PET-OMat-S (machine-learned potential) predicts that Hg$_{6}$S$_{5}$Se (P31m, #157) has an elastic stiffness coefficient c$_{44}$ of 13.82 GPa, a ν$_{VRH}$ of 0.350, an isotropic aggregate V$_{P}$ of 3.072 km s⁻¹, a polycrystalline shear wave velocity of 1.475 km s⁻¹ and a θ$_{D}$ from elastic constants of 163.3 K.
PBEsol gives SrCuS$_{2}$ (Cmcm, #63) a density of electronic states g(E) within roughly 0.2 eV on either side of the Fermi level of 0.143 states/eV per atom.
rVV10 predicts that carbon dioxide (P4$_{2}$/mnm, #136) (P = 1 GPa) has an electron band mass of 0.73 mₑ.
HSE06 predicts that Sc$_{2}$CuInO$_{5}$ (P3m1, #156) (P = 3 GPa) has a calculated min. direct gap of 0.184 eV.
LDA predicts that Hf$_{6}$N$_{6}$TeS$_{2}$ (P$\bar{3}$1m, #162) has an electron band mass of 0.43 mₑ.
PBEsol+SOC gives Sc$_{4}$IrCu$_{3}$ (P4/mmm, #123) a density of electronic states g(E) within roughly 0.2 eV on either side of the Fermi level of 0.757 states/eV per atom.
Measurements on InSb (F-43m) at ambient pressure find a refractive index of 4.03 (at 2070 nm, 300 K, reflectance). r2SCAN+D4 gives indium(III) antimonide (Cmcm, #63) (P = 4 GPa) a reflectance at 589 nm of 71.74 %, a refractive index n (λ = 589 nm) of 3.904, an optical constant k at λ = 589 nm of 5.587, a refractive index n (λ = 193 nm) of 0.715 and an optical constant k at λ = 193 nm of 2.253.
PBEsol predicts that RhPS (Pmn21) has a softest optical mode frequency at q = 0 (negative if unstable) of 156.8 cm⁻¹.
AM05 predicts that Mn$_{2}$AlZn (P4/mmm, #123) has a density of electronic states g(E) within roughly 0.2 eV on either side of the Fermi level of 0.605 states/eV per atom, a mean carrier speed at the Fermi energy of 3.399 10⁵ m/s, a DOS spin polarization near E$_{F}$ of -31.48 % and a largest atomic spin magnetic moment of 2.509 μ_B.
GW (G₀W₀@r2SCAN) gives Sr$_{3}$GeO (Pnma, #62) (+2.4% strain applied along the [010] axis) (remark: doubtful: the k-mesh, or the interpolation on it, may be too coarse) a calculated band-gap energy of 0.81 eV.
PBEsol gives MoCo4Al5 (P4/mmm) (-2% biaxial strain in the (100) plane) a V/N of 11.8 Å³/atom.
Experimentally, unstrained Li2BaSiO4 (P63cm) has a volume of 12.55 Å³/atom (298 K, diffraction). r²SCAN gives lithium barium orthosilicate (I$\bar{4}$2m, #121) ((100) in-plane biaxial strain of +1%) a V/N of 12.4 Å³/atom.
PBEsol predicts that K$_{2}$ZnSe$_{2}$ (Ibam, #72) has a compression modulus of 24 GPa.
HSE06 gives lutetium trifluoride (Pmmn, #59) (lattice parameters set to LaF$_{3}$ values) a calculated min. direct gap of 7.925 eV and an orientationally averaged effective hole mass (harmonic average) of 2.344 mₑ.
HSE06 predicts that PbTiAs$_{2}$O$_{8}$ (C2/m, #12) has an electron band mass of 1.22 mₑ.
PBEsol+SOC predicts that TaFe (Pm-3m) (spins parallel) has a calculated band-gap energy of 0.00 eV.